Simulation summary

NbMo3C2N2 (space group Pmm2) by DFT-PBEsol => E_f -0.63 eV/atom
BaPbO3 (space group Imma), -0.5% uniaxial strain along [100] by HSE06@PBE (remark: doubtful: the k-points may have missed a band edge, or a crossing of bands) => theoretical band gap 0.50 eV
HfSnS2Te2 (space group P3m1), +1% biaxial strain in the (0001) plane by optB88-vdW => density of states N(E) averaged over approximately E_F ± 0.2 eV 0.255 states/eV per atom
Zr2TiNbC2Si2 (space group Pmm2), +0.8% biaxial strain in the (010) plane by DFT-PBEsol => density of states N(E) averaged over approximately E_F ± 0.2 eV 0.537 states/eV per atom, strain energy 1.824 meV atom⁻¹, half-trace of the in-plane stress tensor (compression negative) 2.430 GPa
ScIn3O6 (space group P-3m1) by DFT-PBEsol => mean atomic volume 13.0 Å³ per atom
AlGaBN₃ (space group No. 156) by PET-OMAD-S (machine-learned potential) (remark: without LO-TO splitting) => highest Γ-point phonon frequency 1079 1/cm
SnSi₃ (space group No. 115) by DFT (LDA) => theoretical direct band gap 0.512 eV
SnZnO₂ (space group No. 99) by HSE06@PBE => theoretical band gap 2.18 eV
Ag₂ClBr (space group No. 166) by GFN1-xTB (tight binding) => shear modulus (VRH average) 9.05 GPa, VRH-averaged elastic modulus E 25.80 GPa, elastic stiffness constant C11 72.95 GPa, elastic stiffness constant C12 50.76 GPa, elastic stiffness constant C13 54.23 GPa
Ga5Al3Se8 (space group P3m1) by PET-OMAD-S+D3(BJ) (machine-learned potential) => shear modulus (VRH average) 22.60 GPa, VRH-averaged elastic modulus E 56.72 GPa, elastic stiffness constant C11 98.10 GPa, elastic stiffness constant C12 28.88 GPa, elastic stiffness constant C13 14.32 GPa, elastic stiffness constant C33 54.70 GPa
HgI (space group No. 216) by r²SCAN+D3(BJ) => mean atomic volume 46.0 Å³ per atom [expt.: HgI (I4/mmm): volume = 35.39 Å³/atom (diffraction)]
MgCdInGa3O8 (space group R3m) by DFT (LDA) (remark: doubtful) => reciprocal of the direction-averaged inverse hole effective mass 3.359 m₀
zincblende CdTe (space group No. 216) by DFT-PBE => reciprocal of the direction-averaged inverse hole effective mass 0.158 m₀ [expt.: hole mass = 0.72 mₑ (of the heavy hole)]
orthorhombic PtSi by r²SCAN+rVV10 => density of states N(E) averaged over approximately E_F ± 0.4 eV 0.237 states/eV per atom
Sn₈AuPd (space group No. 21), (001)-plane biaxial strain: -2.25% by DFT-r2SCAN => largest Pd–ligand distance in the first coordination shell 2.804 Å, strain perpendicular to the (001) plane 1.591 %
double perovskite WCa₃O₆, (001)-plane biaxial strain: +0.8% by DFT-PBE => largest O–ligand distance in the first coordination shell 1.960 Å, strain perpendicular to the (001) plane -0.577 %
stannite-type SnFeCu₂Se₄, (001)-plane biaxial strain: +0.5% by DFT-PBEsol => unit-cell edge length a 5.693 Å, lattice parameter c 11.00 Å, crystal density 5.752 g/cm^3, nearest-neighbor distance averaged over all atoms 2.403 Å, minimum distance from Se to its nearest neighbors 2.362 Å, largest Se–ligand distance in the first coordination shell 2.644 Å [expt.: unstrained SnFeCu2Se4 (tetragonal, I-42m): a = 5.705 Å, density = 5.59 g/cm³ (calculated from X-ray cell)]
rock-salt BaS (space group Fm-3m) by DFT-PBEsol => static dielectric constant 14.5 [expt.: static permittivity = 11.3]
CuCoTe₄ (space group No. 14) by PW91 => theoretical band gap 0.00 eV
Co₃Mn (space group No. 123) by PET-OMat-S (machine-learned potential) => shear modulus (VRH average) 74.17 GPa, VRH-averaged elastic modulus E 190.7 GPa, elastic stiffness constant C11 194.6 GPa, elastic stiffness constant C12 128.5 GPa, elastic stiffness constant C13 125.0 GPa, elastic stiffness constant C33 189.6 GPa
HfSnSeS3, sheet, -2% uniaxial strain along a shortest lattice vector by DFT-PBEsol => strain energy 3.798 meV atom⁻¹, uniaxial stress as force per unit width (positive for tension) -1.563 N/m
InTlSe2 (space group I4/mcm), -0.75% biaxial strain in the (001) plane by revPBE+D3(BJ) => density of states N(E) averaged over approximately E_F ± 0.2 eV 0.311 states/eV per atom
GaAlGd₂O₆ (space group No. 8) by DFT-PBEsol => crystal density 6.552 g/cm^3, nearest-neighbor distance averaged over all atoms 1.982 Å, unit-cell edge length a 12.69 Å, length of lattice vector b 3.181 Å, lattice parameter c 6.711 Å, β (conventional cell) 108.4 °
ZrMoN2 (space group P63/mmc), at 4 GPa by DFT-PBEsol => mean atomic volume 10.7 Å³ per atom